DFT results

| formula | symmetry | method | remark | result | lab value |
|---|---|---|---|---|---|
| ferberite (ferrous tungstate) | P2/c, monoclinic | SCAN | - | density of states within about 0.4 eV of the Fermi level 0.407 states/eV per atom; spin polarisation near the Fermi level -99.12 %; largest spin moment on one atom 3.706 μB | ordered moment = 4.75 μB (for Fe, at 30 K, by neutron diffraction, on a powder) |
| Y3Sc3AsS5 | Cm, monoclinic | rVV10 | - | density of states within about 0.4 eV of the Fermi level 0.481 states/eV per atom | - |
| Ca2FeRh3 | R-3m, rhombohedral | N12 | not the ground state | density of states within about 0.4 eV of the Fermi level 1.072 states/eV per atom; largest spin moment on one atom 2.507 μB | - |
| Fe4Pd4Pt5 | I4/m, tetragonal | DFT-r2SCAN | - | density of states within about 0.4 eV of the Fermi level 0.570 states/eV per atom; spin polarisation near the Fermi level -50.01 %; largest spin moment on one atom 3.526 μB | - |